First-principles data

| Formula | Space group | Case | Method | Remark | Result | lab value |
|---|---|---|---|---|---|---|
| Cs2NaBiF6 | Fm-3m | - | LDA | - | mass density 5.714 g/cm3; mean NN distance 2.411 Å; lattice parameter along the a axis 8.926 Å; mean Bi-site bond distance (CN = 6) 2.240 Å | a = 9.19 Å (diffraction) |
| 1T-CrSe$_2$ | - | - | rVV10 | - | net magnetic moment μ 0.7 Bohr magnetons per atom | - |
| hexagonal Pb$_3$BPO$_3$ | No. 194 | - | r2SCAN+rVV10 | without LO-TO splitting | highest phonon wavenumber at q = 0 (without LO–TO splitting) 1198 cm^-1 | - |
| ZrSi2-type HfGe$_2$ | - | +1% biaxial strain in the (001) plane, other dimensions held | GGA-PBEsol | - | density of states within about 0.2 eV of the Fermi energy 0.270 states/eV per atom; elastic strain energy 2.750 meV per atom; mean biaxial stress (tension positive) 2.650 GPa | - |
| orthorhombic Mg$_5$ZnO$_6$ (magnesium zinc oxide) | No. 65 | -1% biaxial strain in the (001) plane | LDA | - | elastic strain energy 2.032 meV per atom; mean biaxial stress (tension positive) -3.587 GPa | - |
| rhombohedral Al$_2$AsSb | No. 160 | - | LDA | - | volume per atom 26 A^3/atom | - |
| delta-WN | - | - | optB88-vdW | - | DOS(E$_F$) 0.518 states/eV per atom; average band velocity magnitude at E$_F$ 6.951 10⁵ m/s | - |
| CdI2-type MgBr$_2$ | - | +0.5% biaxial strain in the (0001) plane | GGA-PBEsol | - | calculated smallest valence-to-conduction band gap at the same k-point 4.168 eV | unstrained MgBr2 (P-3m1): band gap = 8.2 eV |